Calculated properties

formula	space group	case	experimental value	theory	remark	result
CoPd4Zn	P4/mmm	-	-	PBEsol	-	net moment 0.45 μB/atom
RhCuAl4	#12	-	-	HSE12s	-	density of states within about 0.2 eV of the Fermi level 0.228 states/eV per atom
Mg2Sc3MnS8	#166	at 3 GPa	-	LDA+SOC	-	density of states within about 0.4 eV of the Fermi level 0.269 states/eV per atom; largest spin moment on one atom 3.430 μB; largest orbital moment on one atom, in size 0.004 μB
BaCoSeSO8	#8	magnetic configuration: parallel	-	vdW-DF-cx+U	-	net moment 0.25 μB/atom
CrPt	#123	uniaxially strained by -2% along [001]	-	r2SCAN	-	net moment 0.00 μB/atom
Cu3AsS3Se	#8	-	-	LDA	-	calculated band gap 0.00 eV
Cu2SnSb	#26	at the lattice parameters of Au2SnSb	-	LDA	doubtful	density of states within about 0.4 eV of the Fermi level 0.459 states/eV per atom
MgZr3As	#221	-	-	SCAN	-	density of states within about 0.2 eV of the Fermi level 0.709 states/eV per atom
MnNF	Pmn21	-	-	r2SCAN	-	net moment 0.00 μB/atom
Hf2SnSSe5	#156	under biaxial strain of -2% in the (0001) plane	-	rev-vdW-DF2	-	energy relative to the unstrained cell 9.163 meV/atom; mean in-plane stress, positive in tension -2.985 GPa
PdHF6	#12	under biaxial strain of +1.5% in the (001) plane	-	rev-vdW-DF2	-	energy relative to the unstrained cell -0.472 meV/atom; mean in-plane stress, positive in tension 0.501 GPa
ilmenite-type ZnGeO3	R-3	-	-	PBEsol	-	onset of strong absorption (10 per μm) 4.007 eV; reflectance at 589 nm 13.96 %; refractive index at 589 nm 2.193; extinction coefficient at 589 nm 0.000; refractive index at 193 nm 2.283; extinction coefficient at 193 nm 0.707
YBi	#221	-	-	MS2	-	volume 28.5 Å³/atom
Nb2Ti4Ta3	P-3m1	-	-	SevenNet-l3i5 (machine-learned potential)	without LO-TO splitting	top optical phonon 178 cm-1
Mn5HgSe3Te3	#156	-	-	SevenNet-l3i5 (machine-learned potential)	-	volume 29.8 Å³/atom
Zr2TaMoGe2	Pmc21	-	-	PET-OMat-S (machine-learned potential)	-	lowest optical phonon at the zone centre (negative if imaginary) 100.3 cm⁻¹
NaGaBi	#12	+1.2% shear deformation between [100] and [010]	-	r2SCAN	-	density of states within about 0.2 eV of the Fermi level 0.068 states/eV per atom; energy relative to the unstrained cell -0.033 meV/atom
tetradymite-type Bi2SeTe2	#166	-	formation enthalpy = -101.6 kJ/mol (powder, 298 K, EMF of concentration cells)	r2SCAN+rVV10	-	energy of formation -0.34 eV/atom
Sc4H11F	#8	-	-	r2SCAN	-	density of states within about 0.4 eV of the Fermi level 0.039 states/eV per atom
CSe2	#136	at 2 GPa	-	HSE06+D3	-	lattice constant a 5.204 Å; lattice constant c 5.858 Å; density 3.558 g/cm³; mean distance to the nearest neighbour 1.681 Å; shortest distance from Se to its first shell of neighbours 1.681 Å; longest distance from Se to its first shell of neighbours 1.681 Å
UV2	Fd-3m	+3% uniaxial strain along [001]	-	MACE-MPA-0 (machine-learned potential)	-	volume 16.4 Å³/atom
Hf2ZrNbS8	#156	at 4 GPa	-	r2SCAN+D3(BJ)	-	lattice constant a 3.519 Å; lattice constant c 22.22 Å; density 5.560 g/cm³; mean distance to the nearest neighbour 2.505 Å; shortest distance from Zr to its first shell of neighbours 2.522 Å; longest distance from Zr to its first shell of neighbours 2.523 Å
PdO2F5	P1	+2.4% uniaxial strain along [001], other dimensions held	-	PBEsol+DMFT	-	largest lasting moment of a d shell in the paramagnet 0.030 μB; largest instantaneous moment of a d shell 1.021 μB; mass enhancement of the quasiparticles 1.003
CaAg2S2	#164	at 10 GPa	-	PET-MAD-S 1.6 (machine-learned potential)	-	volume 18.4 Å³/atom